DFT results

Pt2NiGe (space group Fmmm), element: Ge
functional: r²SCAN, with a core hole
mean Ge 3d5/2 core-level binding energy from core-hole calculations: 29.59 eV
largest Ge 3d5/2 core-level shift between any two sites: 0.00 eV

chalcopyrite AgAlS2
functional: a calculation of effective masses (r²SCAN on HSE06's structure, without spin-orbit coupling)
smallest principal effective mass of holes: 1.87 m₀
mh* along the heaviest direction: 3.80 m₀
splitting between the top two valence bands at the VBM: 0.40 eV
minimum same-k energy spacing from the lowest conduction band to the next near the conduction band minimum in r²SCAN: 0.70 eV
minimum energy spacing between the highest and second-highest valence bands near the band edge: 0.23 eV

Y3Pd2Pt4In3 (space group P-3m1)
functional: PBEsol
enthalpy of formation: -0.89 eV/atom

monoclinic SrHf2TaS6 (space group C2/m, #12)
functional: r2SCAN
maximum local magnetic moment: 0.68 μB
Js: 0.00 T
absolute spin polarisation at the Fermi level: 0.0 %
energy advantage of parallel spin alignment over the best alternative arrangement: -30 meV per magnetic atom

CaNi2Si (space group P63/mmc)
functional: r2SCAN
width of the transparency window above the lowest plasmon: 0.00 eV
hyperbolic bandwidth: 0.71 eV
chroma: 7
L*: 73
a*: 6
b* color value (+ yellow, − blue): -4

tetragonal CuAlTe2 (space group I-42d, #122), gap: HSE06, wavelength: 800, thickness: 500
functional: r²SCAN with independent particles and HSE06's gap, where absorption reaches 1 per μm
photon energy at α = 1 × 10⁴ cm⁻¹: 2.30 eV

orthorhombic Cs3LaOBr4 (space group Immm, #71)
functional: r2SCAN
enthalpy of formation: -2.42 eV/atom

trigonal Hf2NH (space group P3m1, #156)
functional: isotropic Eliashberg theory in PBEsol
isotropic Eliashberg Tc: 0.0 K

zircon-type ScPO4 (space group I4_1/amd, #141)
functional: evGW0 from PBE
lowest direct quasiparticle bandgap at the evGW₀ level: 8.88 eV

fergusonite LuNbO4 (space group C2/c, #15)
functional: DD-r²SCANH with spin-orbit coupling
calculated band gap: 6.01 eV

tetragonal ZrSiTe (space group P4/nmm, #129)
functional: rev-vdW-DF2
volumetric mass density: 6.32 g/cm^3
DOS(EF): 0.14 per eV per atom
measured: density 6.309 g/cm³ (tetragonal, X-ray density from lattice parameters)

monoclinic HgMoO4 (space group C2/c, #15)
functional: r²SCAN+rVV10
minimum optical phonon frequency at q = 0: 67 cm-1
highest Γ-point phonon frequency including LO–TO splitting: 957 cm-1
average frequency ω_avg of the polar lattice vibrations: 126 cm-1

trigonal CdIBr (space group P3m1, #156)
functional: r²SCAN+D4
volumetric mass density: 5.37 g/cm^3
energy relative to competing phases: 16 meV atom⁻¹

monoclinic Sr2YVO6 (space group P2_1/c, #14)
functional: r²SCAN, of the electrons alone, at long wavelengths
optical index n: 2.281
refractive index anisotropy (Δn): 0.007

rhombohedral Rb2Sn2O3 (space group R-3m, #166)
functional: r²SCAN+rVV10
pressure coefficient of the mean refractive index: 30.83 10⁻³ per GPa
maximum stress-optic constant C: 27.85 per TPa
maximum acousto-optic figure of merit M2 for longitudinal waves: 69.6 10⁻¹⁵ s³/kg
largest Brillouin scattering figure of merit n⁷p²/ρv: 1544.2 10⁻⁹ m² s/kg

cubic PdSe2
functional: r2SCAN
volume per atom: 20.2 Å³ per atom
measured: PdSe2 (Pbca): volume 21.20 Å³/atom (diffraction)